DFT results

## monoclinic Ca4Zn2SbAsBi2 in Cm
HSE06 results
theoretical direct gap E_g,dir: 0.797 eV

## monoclinic WMoSe4 in Cm, P = 6 GPa
HISS results
theoretical direct gap E_g,dir: 1.812 eV
lab value: WMoSe4 (alloy, P63/mmc) at ambient pressure: smallest direct gap 1.6 eV (80 K, reflectance)

## Mg2CdZn3Se6 in P3m1
r2SCAN results
theoretical direct gap E_g,dir: 1.850 eV

## monoclinic TeCl3 in Cm, P = 4 GPa
DSH results
theoretical direct gap E_g,dir: 4.447 eV

## tetragonal strontium thioaluminate in I422, at the lattice parameters of BaAl2S4
LDA results
theoretical direct gap E_g,dir: 3.446 eV

## tetragonal NaK2I3 in I4/mmm
HSE06 results
theoretical direct gap E_g,dir: 4.670 eV
hole effective mass (harmonic mean over directions): 1.097 m0

## rock salt zinc monosulfide
HISS results
theoretical direct gap E_g,dir: 3.990 eV
lab value: ZnS (zincblende, F-43m): band gap 3.68 eV (300 K)

## trigonal Ga7AlS8 in P3m1
DD-RSH-CAM results
theoretical direct gap E_g,dir: 3.270 eV

## monoclinic WAlO4 in C2/m, strained +4.5% in shear between [100] and [010]
vdW-DF3-opt2 results
theoretical direct gap E_g,dir: 1.182 eV

## rhombohedral YAuS2 in R-3m
evGW0@r²SCAN results
theoretical direct gap E_g,dir: 3.990 eV

## HfMnGa in I4mm
MN12-L results
remark: doubtful: the gap is so narrow that the bands may be crossed or inverted
theoretical direct gap E_g,dir: 0.609 eV

## tetragonal NaH2N in P-42_1m, biaxial ε_∥ = -1%, (001) plane
HSE06+D3 results
theoretical direct gap E_g,dir: 4.085 eV
strain energy E_s: 0.432 meV/atom
mean in-plane stress σ_∥ (positive = tensile): -0.567 GPa

## trigonal AlBP2 in P3m1, P = 2.5 GPa
HSE06 results
theoretical direct gap E_g,dir: 2.220 eV

## tetragonal Sr4ZnO5 in I4, at the lattice parameters of Ca4ZnO5
HSE06 results
theoretical direct gap E_g,dir: 4.876 eV

## orthorhombic CuIrGeS4 in Imma
HSE06 results
theoretical direct gap E_g,dir: 1.425 eV

## tetragonal CuBiOTe in P4/nmm, uniaxial strain ε = -1.5% along [100]
HSE06 results
remark: doubtful
theoretical direct gap E_g,dir: 0.861 eV

## monoclinic SnSi3O8 in P2/m
HSE06 results
theoretical direct gap E_g,dir: 5.128 eV

## rhombohedral Ru4GeSi3 in R3
LDA results
theoretical direct gap E_g,dir: 0.293 eV

## NaYF4 in P4/mmm
r2SCAN results
theoretical direct gap E_g,dir: 7.864 eV

## trigonal GaAlN2 in P3m1
PBEsol results
theoretical direct gap E_g,dir: 2.846 eV

## trigonal CdBeZn2S4 in P3m1, strained +6.75% in shear between [1-100] and [0001]
HISS+SOC results
theoretical direct gap E_g,dir: 3.402 eV

## BaAlGaB2O7 in R3, +2.4% uniaxial strain along [11-20]
PBEsol results
theoretical direct gap E_g,dir: 4.394 eV

## RbNbO3 in R3m, on the lattice of KNbO3
r²SCANh results
theoretical direct gap E_g,dir: 4.019 eV

## tetragonal LiCdPTe4 in I-4
DD-RSH-CAM results
theoretical direct gap E_g,dir: 2.063 eV